First-principles data

DFT-r2SCAN gives Ni2PdSb6 (space group P-31m) an electrical resistivity at 300 K of 20.0 μΩ·cm.

HSE06+SOC predicts that ZrSiTe (space group P4/nmm) has an intrinsic a-axis conductivity per unit relaxation time (σa/τ) at room temperature of 350 ×10¹⁸ per Ω m s, an intrinsic a-axis conductivity per unit relaxation time (σa/τ) at T = 600 K of 340 ×10¹⁸ per Ω m s, an intrinsic a-axis conductivity per unit relaxation time (σa/τ) at T = 900 K of 340 ×10¹⁸ per Ω m s, an intrinsic c-axis conductivity per unit relaxation time (σc/τ) at room temperature of 36 ×10¹⁸ per Ω m s, an intrinsic c-axis conductivity per unit relaxation time (σc/τ) at T = 600 K of 36 ×10¹⁸ per Ω m s and an intrinsic c-axis conductivity per unit relaxation time (σc/τ) at T = 900 K of 37 ×10¹⁸ per Ω m s.

DFT-r2SCAN gives TeSe3O (space group P1) (remark: signs depend on the cell's orientation) a frequency-doubling coefficient d11 of -94.5 pm/V, a frequency-doubling coefficient d23 of -50.3 pm/V, a frequency-doubling coefficient d33 of -25.0 pm/V, a frequency-doubling coefficient d13 of 14.9 pm/V, a frequency-doubling coefficient d14 of 14.1 pm/V and a frequency-doubling coefficient d16 of 13.8 pm/V.

r2SCAN and r2SCAN+rVV10 gives ordered W0.25Mo0.75Se0.5S1.5 (space group P3m1) a refractive index for light polarized perpendicular to the c axis of 3.845 and a refractive index for light polarized along the c axis of 2.437.

r2SCAN+rVV10 gives LiInSe2 (space group Pna21) a one-dimensional r.m.s. amplitude of vibration of lithium atoms at 298 K of 0.160 Å, a one-dimensional r.m.s. amplitude of vibration of indium atoms at 298 K of 0.127 Å and a one-dimensional r.m.s. amplitude of vibration of selenium atoms at 298 K of 0.128 Å.

HSE06+SOC gives In2Se3 (space group Cc) an undoped electrical conductivity over relaxation time along the best-conducting direction at 900 K of 0.00087 ×10¹⁸ per Ω m s, a second-largest principal value of intrinsic σ/τ at 900 K of 0.00067 ×10¹⁸ per Ω m s and an electrical conductivity divided by relaxation time (undoped, third-best conducting axis, 900 K) of 0.00064 ×10¹⁸ per Ω m s.

r2SCAN+rVV10 predicts that Sr4P2Se (space group Fd-3m) has a cell volume per atom of 36.8 A^3/atom.

HSE06+SOC gives holes in Ti3Ni4Bi2Sb2 (space group I-42m) a thermoelectric power (TEP) at 600 K with doping of 1e+18 per cubic centimetre of 505 μV/K, a thermoelectric power (TEP) at 600 K with doping of 1e+19 per cubic centimetre of 431 μV/K, a thermoelectric power (TEP) at 600 K with doping of 1e+20 per cubic centimetre of 238 μV/K and a thermoelectric power (TEP) at 600 K with doping of 1e+21 per cubic centimetre of 95 μV/K.

r2SCAN+SOC gives RbCuO (space group I4/mmm) (remark: The undoped crystal's own electrons and holes change the coefficient by 10 μV/K or more up to 10¹⁸ per cm³ at 900 K, and the second set's often at heavier doping and lower temperature too. Those values hang on the gap, and on giving electrons and holes the same relaxation time. r2SCAN usually makes a gap too narrow; The holes are so heavy that they may hop rather than move in bands, which the calculation assumes) a carrier concentration n = p in the undoped material at 900 K of 3.8e+16 cm^-3.

DFT-r2SCAN predicts that cubic Gd2O3 has a phonon cut-off frequency ν_max of 580 cm⁻¹, a maximum ωLO(Γ) of 569 cm⁻¹, a DOS-weighted average phonon frequency ωav of 287 cm⁻¹, a Debye temperature ΘD based on the mean phonon frequency ⟨ω⟩ of 550 K, a width of the largest phonon bandgap of 40 cm⁻¹ and a zero-point vibrational energy (ZPVE) of 53.3 meV/atom. Experiment gives Gd2O3 (C2/m) a Debye temperature of 362 K (polycrystal, from elastic constants, sonic resonance).

r2SCAN+rVV10 gives CdBe4Te5 (space group I-4m2) (evaluated at temperature T = 600 K) a third-order force as a percentage of the second-order force for classical thermal displacements of 25, a four-phonon share of heat-carrying phonon scattering in per cent of 20 and a coherence contribution to lattice thermal conductivity in percent of 3.

DFT-r2SCAN predicts that Mg3N2 (space group Ia-3) has a dE_g/dT due to thermal expansion at room temperature of -0.14 meV/K, a thermal-expansion term of the zero-point band-gap renormalisation of -52 meV and an implicit (lattice dilation) shift of Eg at room temperature from its static-lattice value of -72 meV.

DFT-r2SCAN gives Mg3MnN4 (space group Pmn21) a phonon contribution to the Helmholtz free energy (T = 50 K) of 77 meV/atom, a phonon contribution to the Helmholtz free energy (T = 100 K) of 76 meV/atom, a phonon contribution to the Helmholtz free energy (T = 200 K) of 70 meV/atom, a phonon contribution to the Helmholtz free energy (T = 298 K) of 58 meV/atom, a phonon contribution to the Helmholtz free energy (T = 600 K) of -14 meV/atom and a phonon contribution to the Helmholtz free energy (T = 1000 K) of -164 meV/atom.

DFT-r2SCAN gives MoRu7 (space group P-6m2) a superconducting energy gap of 0.39 meV, a superconducting gap spread of 45 %, a London length λL of 40 nm, a coherence length of 170 nm, an electronic heat capacity coefficient renormalised by electron-phonon coupling of 24 mJ/(K² mol of formula units) and a density of states at the Fermi level for both spins of 0.84 per eV per atom.

HSE06+SOC predicts that holes in ZnAlBS4 (space group I-4) has a thermoelectric power (TEP) at room temperature with doping of 1e+18 per cubic centimetre of 672 μV/K, a thermoelectric power (TEP) at room temperature with doping of 1e+19 per cubic centimetre of 474 μV/K, a thermoelectric power (TEP) at room temperature with doping of 1e+20 per cubic centimetre of 282 μV/K and a thermoelectric power (TEP) at room temperature with doping of 1e+21 per cubic centimetre of 126 μV/K.

HSE06+SOC predicts that electrons in Ba(OH)2·3H2O (space group Pnma) has a thermoelectric power (TEP) at room temperature with doping of 1e+18 per cubic centimetre of -393 μV/K, a thermoelectric power (TEP) at room temperature with doping of 1e+19 per cubic centimetre of -203 μV/K and a thermoelectric power (TEP) at room temperature with doping of 1e+20 per cubic centimetre of -63 μV/K.